First-principles data

[r2SCAN+U] orthorhombic MnFeCl₄ (P2₁2₁2): volume per atom = 22.0 Å^3/atom
[r²SCAN] rhombohedral Cs₃H₂ (R32): volume per atom = 43.7 Å^3/atom
[r²SCAN] cubic MnBe₄Zn (F4̄3m): volume per atom = 9.7 Å^3/atom
[r²SCAN] rhombohedral KMgBe₃F₉ (R3): volume per atom = 14.2 Å^3/atom
[r²SCAN] hexagonal HoMgPdH (P6̄2m): volume per atom = 16.2 Å^3/atom
[r²SCAN] EuRhIn (Pnma): volume per atom = 22.5 Å^3/atom
[HSEsol] Li5TlSe3 (Cm): volume per atom = 20.4 Å^3/atom
[r²SCAN] tetragonal YPt₅P (P4/mmm): volume per atom = 16.4 Å^3/atom
[GGA-PBE] orthorhombic TiNI (Pmmn): volume per atom = 23.7 Å^3/atom [experiment: volume = 20.68 Å³/atom (diffraction)]
[r²SCAN] GdTi2Ni3Sn3 (P3m1): volume per atom = 18.9 Å^3/atom
[r²SCAN] orthorhombic SrSi₂O₅ (Pmn2₁): volume per atom = 13.9 Å^3/atom
[r2SCAN+U] trigonal Mg₄Co₂GeO₈ (P3m1): volume per atom = 9.9 Å^3/atom
[GGA-PBE] hexagonal Rb₃BO₃ (P6₃/m): volume per atom = 24.9 Å^3/atom
[r²SCAN] trigonal Na₂S (P3m1): volume per atom = 22.7 Å^3/atom [experiment: Na2S (Fm-3m): volume = 23.39 Å³/atom (diffraction)]
[r²SCAN] La2PdSi3 (Fmmm): volume per atom = 22.1 Å^3/atom
[r²SCAN] tetragonal BaCrAs (P4/nmm): volume per atom = 26.1 Å^3/atom